Simulation summary

- CaReF6 (space group R-3), -0.8% uniaxial strain along [0001]: DFT-PBEsol (remark: doubtful: the cell may not be fully relaxed) a-axis length 5.794 Å, density 4.026 g cm⁻³, mean transverse strain ε_trans 1.299 %
- ordered Mo0.5W0.5Pt2 (space group C2/m), -0.8% (100) biaxial strain: DFT-r2SCAN a-axis length 4.850 Å, b 8.247 Å, cell length c 4.791 Å, density 19.52 g cm⁻³, average nearest-neighbor distance 2.715 Å, min. Pt–1NN distance 2.695 Å
- C8H4N2S2 (space group P21/c): HSE06+D3 a-axis length 3.994 Å, b 15.95 Å, cell length c 7.201 Å, density 1.649 g cm⁻³, average nearest-neighbor distance 1.263 Å, interaxial angle β in the conventional cell 122.4 °
- N-Nb2O5 (space group C2/m), -1.5% biaxial strain in the (100) plane: DFT-HSE06 a-axis length 28.73 Å, b 3.728 Å, cell length c 17.40 Å, density 4.575 g cm⁻³, average nearest-neighbor distance 1.841 Å, min. Nb–1NN distance 1.735 Å [measured: unstrained Nb2O5 (phase not stated): density = 4.46 g/cm³]
- As2 B1 In2 P1 (space group Imm2): DFT-r2SCAN a-axis length 3.848 Å, b 3.900 Å, cell length c 17.65 Å, density 5.281 g cm⁻³, average nearest-neighbor distance 2.376 Å
- Co1 Hf5 Os4 (space group P4/mmm), -3% (001) biaxial strain: DFT-PBEsol a-axis length 3.121 Å, cell length c 16.44 Å, density 17.75 g cm⁻³, average nearest-neighbor distance 2.746 Å, min. Co–1NN distance 2.717 Å, maximum distance from Co to its first-shell neighbors 2.717 Å
- N2 O1 Ta1 Y1 (space group P4mm): DFT-HSE06 a-axis length 3.894 Å, cell length c 4.618 Å, density 7.444 g cm⁻³, average nearest-neighbor distance 2.008 Å, min. O–1NN distance 1.855 Å, maximum distance from O to its first-shell neighbors 1.855 Å
- calcium hexafluorotitanate (CaTiF6) (space group Fm-3m): DFT-HSE06 a-axis length 8.265 Å, density 2.376 g cm⁻³, average nearest-neighbor distance 1.918 Å, min. F–1NN distance 1.868 Å, maximum distance from F to its first-shell neighbors 1.868 Å
- C3H5ClN2O (space group P21/c): HSE06+D3 a-axis length 4.236 Å, b 10.89 Å, cell length c 11.55 Å, density 1.581 g cm⁻³, average nearest-neighbor distance 1.148 Å, interaxial angle β in the conventional cell 108.0 ° [measured: a = 4.269, b = 10.754 Å (single crystal, 173 K, single-crystal X-ray diffraction, on the paper's own axes)]
- Al1 Ga1 In1 O6 Sc1 (space group R3): DFT-PBEsol a-axis length 5.223 Å, cell length c 13.12 Å, density 5.666 g cm⁻³, average nearest-neighbor distance 1.945 Å
- Al1 Cu3 Te4 (space group I-42m): DFT-r2SCAN a-axis length 5.909 Å, cell length c 11.99 Å, density 5.777 g cm⁻³, average nearest-neighbor distance 2.559 Å, min. Te–1NN distance 2.547 Å, maximum distance from Te to its first-shell neighbors 2.633 Å
- TiGeO4 (space group C2/m), C2/m order with 25% unlike pairs: DFT-r2SCAN a-axis length 10.05 Å, b 3.772 Å, cell length c 7.473 Å, density 4.666 g cm⁻³, average nearest-neighbor distance 1.897 Å, interaxial angle β in the conventional cell 112.1 °
- Ag1 Cu1 Se6 (space group C2/m), -1% (100) biaxial strain: r²SCAN+rVV10 a-axis length 14.74 Å, b 3.720 Å, cell length c 7.150 Å, density 5.528 g cm⁻³, average nearest-neighbor distance 2.377 Å, min. Ag–1NN distance 2.636 Å
- BaAu (space group Pnma): DFT-PBEsol a-axis length 8.288 Å, b 4.898 Å, cell length c 6.348 Å, density 8.615 g cm⁻³, average nearest-neighbor distance 3.195 Å [measured: a = 8.331, b = 4.931, c = 6.393 Å (diffraction, on the paper's own axes)]
- Hg1 In1 Pd1 Pt1 (space group Pmmm): DFT-r2SCAN (remark: doubtful) a-axis length 3.800 Å, b 4.279 Å, cell length c 4.336 Å, maximum distance from Pt to its first-shell neighbors 3.046 Å
- Br1 H3 Pb1 (space group Cmc21), pressure: 5 GPa: HSE06+D3 a-axis length 6.897 Å, b 5.485 Å, cell length c 8.213 Å, density 6.202 g cm⁻³, average nearest-neighbor distance 1.860 Å, min. Br–1NN distance 2.407 Å
- ScAgHfS4 (space group Imma), -3% uniaxial strain along [010]: DFT-HSE06 a-axis length 7.539 Å, b 7.378 Å, cell length c 10.92 Å, density 5.025 g cm⁻³, average nearest-neighbor distance 2.514 Å, min. Hf–1NN distance 2.528 Å
- Cu2 Ga2 Sr1 (space group P4/nmm): DFT-PBEsol a-axis length 4.247 Å, cell length c 10.14 Å, density 6.427 g cm⁻³, average nearest-neighbor distance 2.631 Å
- Pt2Ge3Se5 (space group R-3m), at 12 GPa: DFT-r2SCAN a-axis length 3.743 Å, cell length c 44.07 Å, density 9.346 g cm⁻³, average nearest-neighbor distance 2.595 Å, min. Pt–1NN distance 2.557 Å, maximum distance from Pt to its first-shell neighbors 2.569 Å
- Cu4 Hg1 Se6 Sn2 Te2 Zn1 (space group Cm), under uniaxial strain of +3% in the [010] direction: DFT-r2SCAN a-axis length 11.46 Å, b 8.540 Å, cell length c 8.342 Å, density 6.048 g cm⁻³, average nearest-neighbor distance 2.487 Å, min. Sn–1NN distance 2.574 Å
- As1 C1 Hf2 (space group P63/mmc), -1% (0001) biaxial strain: DFT-r2SCAN a-axis length 3.413 Å, cell length c 12.39 Å, density 11.79 g cm⁻³, average nearest-neighbor distance 2.423 Å, min. Hf–1NN distance 2.328 Å, maximum distance from Hf to its first-shell neighbors 2.328 Å
- lanthanum lutetium oxide (LaLuO3) (space group P3m1), -1.6% (11-20) biaxial strain: DFT-r2SCAN a-axis length 3.739 Å, cell length c 5.853 Å, density 8.342 g cm⁻³, average nearest-neighbor distance 2.278 Å, min. Lu–1NN distance 2.149 Å, maximum distance from Lu to its first-shell neighbors 2.211 Å
- Al2 C2 Fe1 V3 (space group P3m1): DFT-r2SCAN a-axis length 2.890 Å, cell length c 12.80 Å, density 5.139 g cm⁻³, average nearest-neighbor distance 2.160 Å, min. C–1NN distance 1.967 Å, maximum distance from C to its first-shell neighbors 2.013 Å
- Nb1 O8 Ta1 Y2 (space group Pnc2), pressure: 12 GPa: DFT-r2SCAN a-axis length 5.099 Å, b 4.490 Å, cell length c 12.67 Å, density 6.634 g cm⁻³, average nearest-neighbor distance 1.963 Å, mean bond length between the Y site and its 6 nearest neighbours 2.208 Å
- Cu1 O8 P2 Zn2 (space group P-1): DFT-HSE06 a-axis length 4.881 Å, b 5.236 Å, cell length c 6.526 Å, density 4.361 g cm⁻³, average nearest-neighbor distance 1.629 Å, min. O–1NN distance 1.511 Å
- ordered MoTe1.75Se0.25 (space group Cm): r²SCAN+rVV10 a-axis length 28.88 Å, b 3.515 Å, cell length c 6.088 Å, density 7.454 g cm⁻³, average nearest-neighbor distance 2.677 Å, interaxial angle β in the conventional cell 102.1 °
- H6 Li3 Rh1 (space group C2/m): DFT-r2SCAN a-axis length 8.268 Å, b 4.792 Å, cell length c 4.785 Å, density 2.757 g cm⁻³, average nearest-neighbor distance 1.724 Å, interaxial angle β in the conventional cell 124.5 °
- F6 Ge2 Pb1 (space group C2/m): DFT-r2SCAN a-axis length 9.965 Å, b 6.815 Å, cell length c 4.516 Å, density 5.123 g cm⁻³, average nearest-neighbor distance 1.941 Å, interaxial angle β in the conventional cell 99.63 °
- Al2 As1 Ga2 N3 (space group P3m1), under uniaxial strain of -1.2% in the [0001] direction: DFT-r2SCAN a-axis length 3.340 Å, cell length c 11.04 Å, density 4.831 g cm⁻³, average nearest-neighbor distance 1.963 Å, min. As–1NN distance 2.289 Å, maximum distance from As to its first-shell neighbors 2.430 Å
- Cu2 Ga5 Ti1 (space group I4/mmm): DFT-r2SCAN a-axis length 3.834 Å, cell length c 15.62 Å, density 7.575 g cm⁻³, average nearest-neighbor distance 2.618 Å, min. Cu–1NN distance 2.588 Å, maximum distance from Cu to its first-shell neighbors 2.713 Å
- At2 C1 In2 (space group P-3m1): r²SCAN+D3(BJ) a-axis length 3.803 Å, cell length c 10.50 Å, density 8.356 g cm⁻³, average nearest-neighbor distance 2.754 Å
- Br6 Pd1 Sr1 (space group R-3), under uniaxial strain of +1% in the [1-100] direction: DFT-HSE06 a-axis length 6.810 Å, cell length c 18.82 Å, density 4.467 g cm⁻³, average nearest-neighbor distance 2.555 Å, min. Br–1NN distance 2.471 Å, maximum distance from Br to its first-shell neighbors 2.472 Å